Crystal  Space group  Case  Theory  Bulk elastic modulus [GPa]  experiment
LiIrIn2  Fm-3m  -  GGA-PBEsol  119  -
rock-salt CsF  Fm-3m, cubic  -  revTPSS  18  bulk modulus = 23.5 GPa (NaCl structure, 298 K, adiabatic)
GaB3P4  P-43m, cubic  -  GGA-PBEsol  139  -
Al2PAs  P-4m2  -  PET-OMAD-S (machine-learned potential)  75  -
TiWGe2  P4mm, tetragonal  -  PET-MAD-S 1.6 (machine-learned potential)  150  -
BaCd2Sb2  P-3m1, trigonal  -  GGA-PBEsol  41  -
SiGe7  P-43m, cubic  -  PET-OMAD-S (machine-learned potential)  67  -
yellow TlI  -  -  GGA-PBEsol  18  bulk modulus = 17.1 GPa
YMg2B6  R-3m, rhombohedral  -  PET-OMAD-S (machine-learned potential)  155  -
HfNbC2  P4/mmm, tetragonal  SL with (m, n) = (1, 1)  GGA-PBEsol  285  -
NaCl-type ScBi  -  -  GGA-PBE  59  -
D022 TiAl3  I4/mmm, tetragonal  -  GGA-PBEsol  111  bulk modulus = 97 GPa (ultrasonic pulse echo)
ilmenite-type MgTiO3  -  -  GGA-PBEsol  175  bulk modulus = 161 GPa (single crystal, high-pressure single-crystal X-ray diffraction)
ZrIrSi3  I4mm  -  GGA-PBE  149  -
SrZn2N2  P-3m1, trigonal  -  GGA-PBEsol  122  -
BaSr3Cl8  Pm-3m, cubic  -  PET-OMAD-S (machine-learned potential)  36  -
Lu  P6_3/mmc, hexagonal  -  r²SCAN  47  bulk modulus = 47.4 GPa (298 K)
W2IrPt  Pmm2, orthorhombic  -  GGA-PBEsol  347  -
MgAgSn  F-43m, cubic  -  DFT-LDA  72  -
VIr3  Pm-3m, cubic  -  PET-OMAD-S (machine-learned potential)  323  -
wulfenite (PbMoO4)  I4_1/a, tetragonal  -  PET-OMAD-S (machine-learned potential)  70  bulk modulus = 64 GPa (scheelite, 298 K, isothermal, K' fixed at 4, high-pressure X-ray diffraction)
CdAg2S2  P-3m1, trigonal  -  GGA-PBEsol  82  -
Ga2AlAs3  I-4m2, tetragonal  -  GGA-PBEsol  70  -
Ti3Ta3Al2  R32, rhombohedral  -  r²SCAN  147  -
hexagonal CdSe  -  under 2 GPa  GGA-PBEsol  61  CdSe (wurtzite, P63mc) at ambient pressure: bulk modulus = 53.7 GPa
AlB2N2P  I-4m2, tetragonal  -  GGA-PBEsol  217  -
MgCdS2  P3m1, trigonal  -  GGA-PBEsol  60  -
rock-salt SrSe  Fm-3m, cubic  uniaxially strained by +1.5% along [001]  GGA-PBEsol  43  unstrained SrSe (Fm-3m): bulk modulus = 46.7 GPa (298 K, isothermal)
TaVN  P3m1, trigonal  -  GGA-PBEsol  266  -
Si2As2O  Cmc21  -  GGA-PBEsol  32  -
L21 TiAu2In  -  -  PET-OMAD-S (machine-learned potential)  133  -
Ti3NbC4  Pm-3m, cubic  -  GGA-PBEsol  284  -